Compound; Space group; System; Method; Calculated band gap [eV]; experiment
Ga2AlN3; I-4m2, tetragonal; (110) biaxial strain, ε = -1.5%; HSE06; 3.82; Ga2AlN3 (alloy, P63mc): band gap = 4.09 eV (film, photoluminescence peak)
ZrNbCSi; P-3m1, trigonal; -; WC; 0.00; -
Ta5W; P4/mmm; -; HSEsol; 0.00; -
SrO2; Immm, orthorhombic; P = 7.5 GPa; DD-r²SCANH; 6.09; -
V5Cu; Cmmm; -; HISS; 0.00; -
NaRhS2; P-3m1, trigonal; -; SG4; 0.87; -
InAl2N3; Imm2, orthorhombic; under biaxial strain of +1% in the (010) plane, other dimensions fixed; HSEsol; 2.80; -
H2Hg2O3; P-3m1, trigonal; keeping the H2Cd2O3 lattice; rVV10; 0.00; -
NbAu2; P6/mmm, hexagonal; P = 8 GPa; PBEsol+DMFT; 0.00; -
B19 NbPt; -; +1.8% [010]/[001] shear strain; r²SCAN; 0.00; unstrained NbPt (phase not stated): band gap = 0 eV (a metal, no gap)
lonsdaleite Si; -; (11-20) biaxial strain, ε = +1%; CAM-B3LYP; 3.69; unstrained Si (4-layer polytype, P63/mmc): band gap = 1.2 eV (optical transmission)
YInGa2N4; P3m1, trigonal; -; DD-PBE0; 1.84; -
MnIrCu2; I4/mmm, tetragonal; -; PBEsol; 0.00; -
B3AlP3As; Amm2, orthorhombic; P = 4.5 GPa; HSE06; 0.35; -
ordered ZrTiGe0.5Si0.5; P4mm, tetragonal; under biaxial strain of +2% in the (001) plane, other dimensions fixed; HISS; 0.00; -
HfNb3Si2C6; P3m1; -; PBEsol; 0.00; -
CaZr2Ru2; I4/mmm; -; HISS; 0.00; -
ordered Rb0.5Na0.5ZnP; P4mm, tetragonal; -; HSE06; 1.24; -
ordered Cs0.75K0.25AgO; P1, triclinic; -; HSE06; 2.62; -
δ′-Ti2N; I41/amd; +1% biaxial strain in the (001) plane; r²SCAN; 0.00; -
ZrTeHCl; R3m; -; HSE06+D3; 2.24; -
LiPd5As; P4/mmm; -; HSE06; 0.00; -
ordered In0.25Ga0.5Al0.25Sb; P-42m, tetragonal; under biaxial strain of +2% in the (001) plane, other dimensions fixed; evGW@r²SCAN; 0.59; -
ordered Mg0.4Zn0.6Se0.8Te0.2; R3m, rhombohedral; ε = -3.6% along [1-100], all other strain components zero; HSE06; 1.42; -
InAl4SbAs4; Imm2; +1.5% biaxial strain in the (001) plane; r²SCAN; 1.32; -
MgTi2Ir; Fm-3m; on the lattice of MgSc2Ir; r²SCAN+SOC; 0.00; -
Sc4IrAu; P4/mmm, tetragonal; -; TM; 0.00; -
TaZr3Ga2; Fmm2, orthorhombic; -; HSE06; 0.00; -
BiN; C2/m, monoclinic; -; DD-r²SCANH; 1.17; -
ordered Cs0.5K0.5NaTe; P4mm, tetragonal; -; HSE06; 2.67; -
Al3P2As; Imm2, orthorhombic; P = 1 GPa; r²SCAN; 1.78; -
Mg2HfO4; C2/m, monoclinic; under biaxial strain of -2.25% in the (100) plane, other dimensions fixed; HSE06; 5.71; -